1. Al2CuRh3 (No. 123): HSEsol+SOC calculated band-gap energy 0.00 eV
2. AlAsGaInP2 (No. 8): HSE calculated band-gap energy 1.75 eV
3. ilmenite (FeO3Ti): HSE calculated band-gap energy 2.17 eV
4. Al5Ru3 (No. 107): BLYP calculated band-gap energy 0.00 eV
5. Li2CuSbS4 (I-4): HSE calculated band-gap energy 2.12 eV
6. PtRhVW (No. 47), strained +4.5% in shear between [100] and [001]: HSE calculated band-gap energy 0.00 eV
7. AsBSi2 (No. 122), +1.5% isotropic strain within the (001) plane: HSE calculated band-gap energy 0.63 eV
8. wurtzite MgSe (P63mc), -0.75% biaxial strain in the (11-20) plane: GGA-PBEsol calculated band-gap energy 2.51 eV; vs measured: unstrained MgSe (zinc blende, F-43m): band gap = 4.05 eV (300 K)
9. L12 CrPd3 (Pm-3m), +2.25% shear strain between [110] and [001]: HSE (remark: not the ground state) calculated band-gap energy 0.00 eV
10. O2Ra2Rb2S (No. 12): r2SCANh calculated band-gap energy 1.94 eV
11. ordered Ga0.375Al0.625As (No. 160), using the Ga3Al5P8 cell parameters: HSE calculated band-gap energy 1.80 eV
12. Cl2Pb2Te (No. 166): vdW-DF3-opt2 calculated band-gap energy 1.78 eV
13. ordered In0.5Ga0.5 (No. 11): HSE calculated band-gap energy 0.00 eV
14. gold oxychloride (No. 2): rVV10 calculated band-gap energy 0.00 eV
15. Al2RhRu2Ti (No. 10): rev-vdW-DF2 calculated band-gap energy 0.00 eV
16. Al2As2Ga2SeSn (No. 5): r²SCAN calculated band-gap energy 1.10 eV
17. inverse Heusler Mn2FeAl (F-43m), on the lattice of Mn2FeGa: HSE12 calculated band-gap energy 0.00 eV
18. InS3Sn (No. 162): LDA calculated band-gap energy 0.18 eV
19. V2ZnCu (P4mm): r²SCAN calculated band-gap energy 0.00 eV
20. Au2GaAlO4 (Pnnm): r²SCAN calculated band-gap energy 0.68 eV
21. mercury gallium selenide (No. 111): HSE calculated band-gap energy 1.55 eV; vs measured: HgGa2Se4 (I-4): band gap = 1.95 eV
22. ordered MgSe0.5Te0.5 (No. 156): B1WC calculated band-gap energy 2.63 eV
23. Br3FHLi5 (No. 8): HSE calculated band-gap energy 5.18 eV
24. PSe3Zn (No. 148): evGW0@PBEsol calculated band-gap energy 2.38 eV
25. In5Sr (No. 191), strained +3.38% in shear between [11-20] and [0001]: rev-vdW-DF2 calculated band-gap energy 0.00 eV
26. CGe3Si2 (No. 156), (10-10) biaxial strain, ε∥ = +1%, ε⊥ = 0: HSE calculated band-gap energy 0.00 eV
27. O6ScY3 (No. 148): GW (G0W0@HSE06) calculated band-gap energy 6.70 eV
28. AuCuSn (No. 139), +1.5% isotropic strain within the (001) plane: LDA calculated band-gap energy 0.00 eV
29. GaLuO3 (No. 155): DD-RSH-CAM+SOC calculated band-gap energy 6.35 eV
30. C2NbSi2Zr3 (No. 156): HSEsol calculated band-gap energy 0.00 eV
31. CdCo3O4 (R3m): HSE (remark: not the ground state; doubtful) calculated band-gap energy 0.92 eV
32. titanium ditelluride (No. 194): PBEsol+DMFT calculated band-gap energy 0.00 eV; vs measured: TiTe2 (P-3m1): band gap = 0 eV (metallic, no gap)